{"compound": "CaTi2O4-type MgCr2O4", "method": "BEEF-vdW", "remark": "in its own antiferromagnetic order", "total magnetic moment per atom [μB/atom]": 0.0}
{"compound": "chiolite Na5Al3F14", "method": "AM05", "lattice parameter along the a axis [angstrom]": 7.097, "length of lattice vector c [angstrom]": 10.541, "lab value": "a = 7.019, c = 10.41 Å (chiolite)"}
{"compound": "CoCr2O4 spinel", "method": "revPBE", "remark": "of the electrons alone, at long wavelengths", "refr. index": 3.27, "n_max − n_min": 0.000}
{"compound": "BaZnF4", "space_group": "Cmc2_1, no. 36", "method": "r²SCAN0", "optical dielectric constant": 2.27}
{"compound": "fluorite ZrO2", "method": "GGA-PBEsol", "V/N [Å³ per atom]": 11, "lab value": "volume = 11.34 Å³/atom (diffraction)"}
{"compound": "Ti2Ag", "space_group": "I4/mmm, no. 139", "method": "GGA-PBE", "E_f [eV per atom]": -0.1, "lab value": "formation enthalpy = -6.901 kJ/mol, or -0.02384 eV/atom (powder, direct synthesis calorimetry)"}
{"compound": "sillenite Bi12SiO20", "method": "BEEF-vdW", "C33 [GPa]": 104, "C44 [GPa]": 19.2, "C66 [GPa]": 19.2, "lab value": "C44 = 24.7 GPa (cubic, single crystal, 298 K)"}
{"compound": "chalcopyrite ZnSnP2", "system": "structure from r2SCAN relaxation", "method": "r²SCAN with independent particles and HSE06's gap, where absorption reaches 1 per μm", "calculated optical bandgap [eV]": 1.72, "lab value": "band gap = 1.66 eV (298 K, direct)"}
{"compound": "PrFe4P12", "space_group": "Im-3, no. 204", "method": "GGA-PBE", "G_iso [GPa]": 118, "orientation-averaged Young's modulus [GPa]": 282, "isotropic Poisson's ratio": 0.200, "C11 [GPa]": 322, "C12 [GPa]": 74.1, "C13 [GPa]": 74.1}
{"compound": "Ba6BiB3S12", "space_group": "P2_1/c, no. 14", "system": "lattice parameters and atomic positions from r2SCAN+rVV10", "method": "B3LYP", "remark": "it relaxed far from the starting structure", "calculated smallest valence-to-conduction band separation at the same k-point [eV]": 3.91}
{"compound": "AlB2-type NbB2", "space_group": "P6/mmm", "method": "RPBE", "V/N [Å³ per atom]": 9}
{"compound": "Heusler Pd2ZrAl", "method": "optB88-vdW", "lattice parameter along the a axis [angstrom]": 6.454, "lab value": "a = 6.406 Å (L2_1 Heusler, polycrystal, powder XRD)"}
{"compound": "L21 Ru2VGe", "method": "B3LYP", "spin magnetic moment μS on the vanadium atom [Bohr magnetons]": 1.09}
{"compound": "Ba4Au3Ge20", "space_group": "Pm-3n, no. 223", "method": "HSE06+D3", "V/N [Å³ per atom]": 23, "lab value": "volume = 23.32 Å³/atom (diffraction)"}
{"compound": "orthopyroxene-type MnGeO3", "method": "vdW-DF-cx", "V/N [Å³ per atom]": 12, "lab value": "volume = 12.20 Å³/atom (diffraction)"}
{"compound": "α-Ag3VO4", "method": "GGA-PBEsol", "lattice parameter along the a axis [angstrom]": 9.890, "cell parameter along the b axis [angstrom]": 5.002, "length of lattice vector c [angstrom]": 10.030, "lattice parameter β [deg]": 115.38, "lab value": "a = 10.188, b = 4.975, c = 10.201 Å (single crystal, 153 K, single-crystal X-ray diffraction, on the paper's own axes)"}
{"compound": "CaAl4O7", "space_group": "C2/c, no. 15", "method": "RPBE", "lattice parameter along the a axis [angstrom]": 13.095, "cell parameter along the b axis [angstrom]": 9.038, "length of lattice vector c [angstrom]": 5.543, "lattice parameter β [deg]": 106.00, "lab value": "a = 12.894, b = 8.89, c = 5.449 Å (powder, X-ray diffraction, on the paper's own axes)"}
{"compound": "bunsenite (NiO)", "method": "LDA", "V/N [Å³ per atom]": 8, "lab value": "volume = 9.11 Å³/atom (diffraction)"}
{"compound": "K4Nb2S11", "space_group": "Pca21", "method": "r²SCAN", "V/N [Å³ per atom]": 26, "lab value": "volume = 25.87 Å³/atom (293 K, diffraction)"}
{"compound": "C16 Zr2Ni", "method": "revPBE", "E_f [eV per atom]": -0.3, "lab value": "formation enthalpy = -0.3234 eV/atom (298 K, direct synthesis calorimetry)"}
{"compound": "perovskite BaZrS3", "space_group": "Pnma", "method": "HSEsol", "remark": "of the electrons alone, at long wavelengths", "refr. index": 2.80, "n_max − n_min": 0.0240}
{"compound": "Au2HfAl", "space_group": "Fm-3m, no. 225", "method": "r²SCAN", "lattice parameter along the a axis [angstrom]": 6.573, "lab value": "a = 6.55 Å (Cu2AlMn type, from two-phase alloy of this nominal composition, X-ray powder diffraction)"}
{"compound": "Ag5SbS4", "space_group": "Cmc2_1, no. 36", "method": "revPBE+D3", "lattice parameter along the a axis [angstrom]": 7.768, "cell parameter along the b axis [angstrom]": 12.189, "length of lattice vector c [angstrom]": 8.212, "lab value": "a = 7.873, b = 12.467, c = 8.583 Å (diffraction, on the paper's own axes)"}
{"compound": "A15 V3Ir", "space_group": "Pm-3n", "method": "r²SCAN", "crystal cohesive energy [eV per atom]": 5.85}
{"compound": "Na2SrGeS4", "space_group": "R3c, no. 161", "method": "revTPSS", "lattice parameter along the a axis [angstrom]": 23.728, "length of lattice vector c [angstrom]": 6.961, "lab value": "a = 23.543, c = 6.946 Å (296 K, diffraction)"}
{"compound": "calcite CaCO3", "method": "optB88-vdW", "C33 [GPa]": 87.9, "C44 [GPa]": 35.5, "C66 [GPa]": 47.6, "lab value": "C33 = 85.57 GPa (calcite, single crystal, 300 K), C44 = 34.1 GPa (calcite, single crystal), C66 = 43.7 GPa (calcite, single crystal)"}
{"compound": "Fe2As", "space_group": "P4/nmm, no. 129", "method": "r²SCAN", "remark": "in its own antiferromagnetic order", "total magnetic moment per atom [μB/atom]": 0.0}
{"compound": "pyrochlore Yb2Ti2O7", "method": "vdW-DF2", "V/N [Å³ per atom]": 12, "lab value": "volume = 11.48 Å³/atom (293 K, diffraction)"}
{"compound": "cubic SrTiO3", "space_group": "Pm-3m", "method": "PBE+D3", "G_iso [GPa]": 115, "orientation-averaged Young's modulus [GPa]": 284, "isotropic Poisson's ratio": 0.235, "C11 [GPa]": 335, "C12 [GPa]": 99.7, "C13 [GPa]": 99.7, "lab value": "shear modulus = 116.8 GPa, Young's modulus = 285 GPa, Poisson's ratio = 0.237, C11 = 319 GPa (cubic perovskite, 298 K), C12 = 102 GPa (cubic, single crystal, 298 K)"}
{"compound": "Heusler Ru2TiSn", "space_group": "Fm-3m", "method": "MACE-MPA-0 (a learned potential that was trained on PBE), at its own relaxed structure and not DFT's", "V/N [Å³ per atom]": 15}
{"compound": "cementite-type Pd3Si", "method": "r²SCAN", "E_f [eV per atom]": -0.6, "lab value": "formation enthalpy = -253 kJ/mol (298 K)"}
{"compound": "Tl2O3", "space_group": "Ia-3, no. 206", "method": "vdW-DF-cx", "V/N [Å³ per atom]": 15, "lab value": "volume = 14.65 Å³/atom (diffraction)"}